Formula, Symmetry, Case, Functional, Remark, Result, experiment
CoNi3Si8, Cmmm, +3% uniaxial strain along [001], DFT (PBE), -, volume 13 Å³ per atom, -
ScGaN2, R-3m, "+1% biaxial strain in the (10-10) plane, other dimensions held", GW (G₀W₀@PBE), -, computed minimum direct band gap 3.519 eV, -
cubic PtTe, "Fm-3m, #225", -, DFT (r2SCAN), doubtful: it includes the strain energy of another functional's geometry, relative total energy (R-3m phase taken as zero) 169.2 meV per atom, -
tetragonal Li3PS2Se2, "P-421m, #113", "29% unlike-species pairs, Cmm2 ordering", r2SCAN+SOC, doubtful: it includes the strain energy of another functional's geometry, formation energy -1.0 eV/atom, -
theta-TaN, P-6m2, -, DFT (PBEsol), without LO-TO splitting, highest optical phonon frequency at Γ 558 cm-1, -
Sn3Si5, Pm, -, WC, -, DOS within ~0.4 eV of E_F 0.175 states/eV per atom, -
tetragonal ordered PbSe0.75Te0.25, "P4mm, #99", -, rev-vdW-DF2, -, harmonic mean of the directional hole effective masses 0.262 m0, -
MgZrBi2, R-3m, -, DFT (PBE), -, formation energy -0.1 eV/atom, -
monoclinic Cu3NiSb3As5, "Pm, #6", -, PET-OMat-S (machine-learned potential), -, formation energy 0.0 eV/atom, -
Sr2InNbS6, Pmm2, on the lattice of Sr2InVS6, DFT (PBEsol), -, average nearest-neighbor distance 2.489 Å; average distance from the Nb site to its 5 nearest neighbors 2.331 Å, -
hexagonal ZnSe, "P63/mmc, #194", -, PBE+D3(BJ), -, theoretical density 6.450 g/cm^3; average nearest-neighbor distance 2.649 Å; lattice constant a 3.757 Å; unit-cell edge length c 6.079 Å; shortest Zn–X distance (X any atom) 2.649 Å, ZnSe (F-43m): density = 5.266 g/cm³
hexagonal MoReTe4, "P-6m2, #187", -, PBE+D3(BJ), -, computed E_g 0.0 eV, -
rhombohedral Y2O3, "R-3c, #167", -, DFT (PBEsol), -, theoretical density 5.251 g/cm^3; average nearest-neighbor distance 2.224 Å; lattice constant a 5.753 Å; unit-cell edge length c 14.95 Å; shortest Y–X distance (X any atom) 2.224 Å, "Y2O3 (bcc, Ia-3): density = 5.03 g/cm³"
cubic RbBr, "Pm-3m, #221", +1% (001) biaxial strain, PBEsol+D3(BJ), without LO-TO splitting, highest optical phonon frequency at Γ 87 cm-1, "RbBr (Fm-3m): highest zone-centre phonon = 88 cm⁻¹ (film, far-infrared transmission)"
orthorhombic ordered Hf0.5Zr0.5O2, "Pmmn, #59", "+1% strain along [100], no Poisson relaxation", DFT (PBE), -, computed minimum direct band gap 4.151 eV, -
Ca2FeO3F, P4/nmm, -, PBE+U, -, net magnetic moment μ 0.0 Bohr magnetons per atom, -
hexagonal Co4InZn, "P-6m2, #187", -, DFT-LDA, -, volume 12 Å³ per atom, -
monoclinic Sr3Si2Sb4, "C2/c, #15", -, DFT (PBEsol), -, incompressibility 36 GPa, -
ferroelectric LiNbO3, "R3c, #161", -0.5% (10-10) biaxial strain, DFT (PBEsol), without LO-TO splitting, highest optical phonon frequency at Γ 880 cm-1, "unstrained LiNbO3 (R-3): highest zone-centre phonon = 738 cm⁻¹ (powder, Raman scattering)"
hexagonal MoSbI, "P-6m2, #187", P = 1.5 GPa, SCAN, -, DOS within ~0.2 eV of E_F 0.986 states/eV per atom, -
rutile GeO2, P42/mnm, -, SCAN, doubtful: it includes the strain energy of another functional's geometry, relative total energy (P3221 phase taken as zero) -94.63 meV per atom, -
sinoite (Si2N2O), -, -2.4% (001) biaxial strain, DFT (PBEsol), -, computed E_g 5.3 eV, -
monoclinic Ga4B3P7, "Cm, #8", uniaxial strain ε = +1.5% along [001], DFT (PBEsol), -, computed minimum direct band gap 0.707 eV, -
CaTa2Pb2, P4/nmm, -, revPBE, doubtful: it includes the strain energy of another functional's geometry, formation energy 0.8 eV/atom, -